Simulation summary

LDA predicts that SnVS4 [P-6m2] has a magnetic moment per atom of 0.0 μB/atom.
PBE predicts that Mg2Mn2SeTe3 [P3m1] (remark: not the ground state) has a magnetic moment per atom of 1.2 μB/atom.
PBEsol gives Co2RhNiP2 [P-62m] (ε_[0001] = +2%, uniaxial) a magnetic moment per atom of 0.2 μB/atom.
optB86b-vdW gives NiFe [Fmmm] (+2% uniaxial strain along [100]) a magnetic moment per atom of 1.6 μB/atom. As measured, unstrained Fe0.5Ni0.5 (alloy, Fm-3m) has a saturation moment per atom of 1.69 μB (experimental value quoted from Swartzendruber et al.).
PBEsol gives β-Co a magnetic moment per atom of 1.6 μB/atom. Experiment gives Co (Fm-3m) a saturation moment per atom of 1.7 μB (close-packed cubic).
rev-vdW-DF2 gives CuSe2O5 [C2/c] (remark: not the ground state) a magnetic moment per atom of 0.1 μB/atom.
PBEsol predicts that HfVO4 [P-421m] has a magnetic moment per atom of 0.2 μB/atom.
PBE predicts that La2CoNiSe6 [R-3] (+3% shear strain between [1-100] and [0001]) has a magnetic moment per atom of 0.1 μB/atom.
PBE gives Cr3Si [Fm-3m] (+3% equibiaxial strain in (110), other strain components zero) (remark: doubtful) a magnetic moment per atom of 0.5 μB/atom.
PBEsol predicts that CrNb2N3 [I4/mmm] (remark: not the ground state) has a magnetic moment per atom of 0.5 μB/atom.
r²SCAN+rVV10 gives ordered Ta0.75Nb0.25Co2 [R3m] a magnetic moment per atom of 1.0 μB/atom.
PBE gives L10 NiPd [P4/mmm] (P4/mmm ordering, 67% unlike pairs) a magnetic moment per atom of 0.5 μB/atom.
PBEsol gives Mn3Sb [Pm-3m] a magnetic moment per atom of 1.5 μB/atom.
r2SCAN predicts that PbCoF4 [I4/mcm] has a magnetic moment per atom of 0.5 μB/atom.
PBE gives WCrO4 [Immm] (+3% shear strain between [001] and [010]) a magnetic moment per atom of 0.0 μB/atom.
r2SCAN gives FeCo2NiB4 [Pm] (at 16 GPa) a magnetic moment per atom of 0.1 μB/atom.
r²SCAN+rVV10 predicts that CdCl2-type CoCl2 (ε_[11-20] = -0.8%, uniaxial) has a magnetic moment per atom of 1.0 μB/atom.
PBE+U gives YNiSn2O7 [Cmme] a magnetic moment per atom of 0.1 μB/atom.
TASK predicts that NaMnBi [P4/nmm] ((110) biaxial strain, ε = -1.5%) has a magnetic moment per atom of 0.0 μB/atom.
PBEsol gives Sr2NiCoO6 [P4/mmm] a magnetic moment per atom of 0.4 μB/atom.
PBE+U gives MnReO5 [Pnma] a magnetic moment per atom of 0.0 μB/atom.
PBE predicts that Cr4GaB2C [P6_3/mmc] has a magnetic moment per atom of 0.0 μB/atom.
SCAN predicts that LaMnSi2 [Cmcm] (-3% equibiaxial strain in (100), other strain components zero) has a magnetic moment per atom of 0.5 μB/atom. Experiment gives unstrained LaMnSi2 (Cmcm) a saturation moment per atom of 0.45 μB (powder, 4.2 K, magnetisation extrapolated to infinite field).
r2SCAN gives PdCrO2 [C2/m] (under uniaxial strain of +3% in the [010] direction, other dimensions fixed) a magnetic moment per atom of 0.0 μB/atom.
PBEsol predicts that CoFeB [Ima2] ((001) biaxial strain, ε = +1.6%) has a magnetic moment per atom of 1.0 μB/atom.
PBE predicts that MnCoNi2 [F-43m] has a magnetic moment per atom of 1.6 μB/atom.
PBE gives HfMoSe4 [P-4m2] a magnetic moment per atom of 0.3 μB/atom.
LDA predicts that FeCoNi [Imm2] ((001) biaxial strain, ε = +3%) has a magnetic moment per atom of 1.6 μB/atom. As measured, unstrained Fe0.3333Co0.3333Ni0.3333 (alloy, Fm-3m) has a saturation moment per atom of 1.7 μB (5 K, SQUID magnetometry).
PBE gives FeCoPd [Imm2] a magnetic moment per atom of 1.6 μB/atom.
PBEsol gives MoCrB4 [P6/mmm] (ε_[1-100] = +0.75%, uniaxial) a magnetic moment per atom of 0.0 μB/atom.
PBE+U gives Gd2Ti2O5S2 [I4/mmm] a magnetic moment per atom of 0.0 μB/atom.
PBE gives WAl2NbCo8 [P3m1] a magnetic moment per atom of 0.2 μB/atom.